Simulation summary

Within DFT-PBEsol, hexagonal WCoGe (P-62m) (no spin) (remark: doubtful: it includes the strain energy of another functional's geometry) is found to have an energy relative to the ferromagnetic start of 0.97 meV per Co atom.

Within PBE+D3, H-LaBO₃ (-1% uniaxial strain along [001]) is found to have a volume of 12.8 Å³/atom. Experiment gives unstrained LaBO3 (P21/m) a volume of 12.86 Å³/atom (diffraction).

ZrI4 (P2/c) was studied in SevenNet-l3i5+D3(BJ) (machine-learned potential), where its energy of formation equals -1.24 eV/atom. As measured, ZrI4 (phase not stated) has a formation enthalpy of -0.9983 eV/atom (298 K).

Within DFT-PBEsol, TiSn2SiO8 (P3m1) is found to have an energy of formation of -2.07 eV/atom.

Within DFT-r2SCAN, a free-standing 2D crystal of V₂MoO₈ (-0.5% uniaxial strain along a shortest lattice vector) (remark: doubtful) is found to have an electron affinity of 7.15 eV.

trigonal HfMo₂Se₆ (P-3m1) was studied in DFT (LDA) (remark: doubtful: it includes the strain energy of another functional's geometry), where its energy of formation equals -0.69 eV/atom.

monoclinic Zr₃TiSiAl₃ (Pm) was studied in DFT-PBEsol (remark: doubtful: it includes the strain energy of another functional's geometry), where its energy of formation equals -0.48 eV/atom.

triclinic TlKAs₂F₁₂ (P-1) was studied in AM05 (remark: doubtful: it includes the strain energy of another functional's geometry), where its energy of formation equals -2.29 eV/atom.

trigonal LaYO₃ (P-3m1) (+1% biaxial strain in the (10-10) plane) was studied in DFT-r2SCAN, where its energy relative to the unstrained cell equals 0.920 meV/atom and its mean in-plane stress, positive in tension equals 0.983 GPa.

Within DFT-PBE, hexagonal Zr₂Ni₃Ga (P6₃/mmc) is found to have a volume of 14.7 Å³/atom.

TaVNb2O10 (Cm) was studied in DFT-r2SCAN, where its volume equals 13.3 Å³/atom.

Within DFT-PBEsol, orthorhombic Ga₃Al₂AsSb₄ (Imm2) is found to have a lattice constant a of 4.278 Å, a lattice constant b of 4.282 Å, a lattice constant c of 30.14 Å, a density of 4.963 g/cm³ and a mean distance to the nearest neighbour of 2.603 Å.

rhombohedral ZnPtF₆ (R-3) was studied in DFT-PBE, where its volume equals 13.3 Å³/atom. Experimentally, ZnPtF6 (R-3) has a volume of 12.37 Å³/atom (diffraction).

Within DFT (LDA), wurtzite InSb is found to have a transverse speed of sound in a polycrystal of 1.935 km/s and an elastic Debye temperature of 199.1 K. In experiments on InSb (F-43m), the transverse speed of sound is 1.91 km/s (293 K). In experiments on InSb (zincblende, F-43m), the Debye temperature is 202.5 K (from elastic constants, referred to 0 K).

Within SCAN, SnGeTe2 (R3m) (+2% biaxial strain in the (0001) plane) is found to have a theoretical band gap of 0.17 eV.

Within PET-OMat-S (machine-learned potential), tetragonal SrRuO₃ (I4/mcm) is found to have a volume of 12.4 Å³/atom. In the lab, SrRuO3 (Pnma) shows a volume of 12.08 Å³/atom (diffraction).

phenacite-type Ge₃N₄ (started as P63) was studied in DFT-PBEsol, where its lowest optical phonon at the zone centre (negative if imaginary) equals 105.3 cm⁻¹ and its mean electronic relative permittivity equals 5.128.

rhombohedral ordered CdS₀.₅Te₀.₅ (R3m) was studied in RPBE, where its volume equals 32.4 Å³/atom.

Within DFT (LDA), L10 NiFe is found to have a density of states within about 0.2 eV of the Fermi level of 0.736 states/eV per atom, a mean Fermi velocity of 3.981 10⁵ m/s, a spin polarisation near the Fermi level of -20.00 % and a largest spin moment on one atom of 2.413 μB. In the lab, Fe0.5Ni0.5 (alloy, Fm-3m) shows an ordered moment of 2.54 μB (single crystal, for Fe, 300 K, disordered, neutron scattering).

rhombohedral Zr₂Nb₃C₂N₃ (R3m) (at 6 GPa) was studied in DFT-r2SCAN, where its density of states within about 0.2 eV of the Fermi level equals 0.321 states/eV per atom.

Within DFT-PBEsol, spinel MnV₂O₄ (remark: not the ground state) is found to have a density of states within about 0.4 eV of the Fermi level of 0.797 states/eV per atom, a spin polarisation near the Fermi level of 68.71 % and a largest spin moment on one atom of 4.264 μB. As measured, it has an ordered moment of 4.2 μB (for Mn, roughly, at 5 K, by neutron diffraction, on a powder).

Within DFT-PBE, tetragonal ordered Mo₀.₅W₀.₅S₃ (P4mm) is found to have a density of states within about 0.2 eV of the Fermi level of 0.251 states/eV per atom.

SnSSe (P-6m2) (on the lattice of MoSSe) was studied in DFT-r2SCAN, where its density of states within about 0.2 eV of the Fermi level equals 0.389 states/eV per atom.

rhombohedral AgCuPdSn (R3m) (at 9 GPa) was studied in PET-OMAD-S (machine-learned potential), where its volume equals 14.9 Å³/atom.